DFT results

revM06 run on TaLa₂NaO₆ (space group P2₁/c) finished: calculated band gap = 7.78 eV
PBEsol+SOC run on EuCsTe₂ (space group P6₃/mmc), +2.4% [0001] uniaxial strain, lateral dimensions fixed finished: net magnetic moment = 1.55 μB/atom
r2SCAN run on Ga₂NbZr₃C₂ (space group P-3m1) finished: density of states within about 0.4 eV of the Fermi level = 0.337 states/eV per atom
vdW-DF-cx run on SnPt2SSe5 (space group P3m1) finished: density of states within about 0.2 eV of the Fermi level = 0.141 states/eV per atom
PET-OMat-S (machine-learned potential) run on RbFeF6 (space group R-3) finished: bulk modulus = 14 GPa
r2SCAN run on CaNaP (space group F-43m) (remark: doubtful) finished: hole mass (harmonic mean over directions) = 3.313 m_e
MS0 run on VTaNa₂S₄ (space group P-6) (remark: doubtful: the gap is so narrow that the bands may be inverted) finished: mean electron effective mass = 0.49 m_e
rMS-RPBEl run on HgSn₂MgSe₄ (space group Imma), Imma-ordered, unlike-pair fraction 62% (remark: doubtful: it includes the strain energy of another functional's geometry) finished: formation energy = -0.43 eV/atom
HSE06 run on VSc₂AsO₈ (space group I-4) finished: volume = 10.4 Å³/atom
vdW-DF-cx run on AlGa₃N₂As₂ (space group Pm), (001)-plane biaxial strain: -1% finished: density of states within about 0.2 eV of the Fermi level = 0.038 states/eV per atom
HSE06 run on boron carbide (B₁₃C₂) finished: density of states within about 0.4 eV of the Fermi level = 0.173 states/eV per atom
PET-OMAD-S+D3(BJ) (machine-learned potential) run on CS₁₄ (space group R-3m), (0001)-plane biaxial strain: +1.5% finished: volume = 23.0 Å³/atom; vs measured: unstrained CS14 (R-3m): volume = 25.30 Å³/atom (diffraction)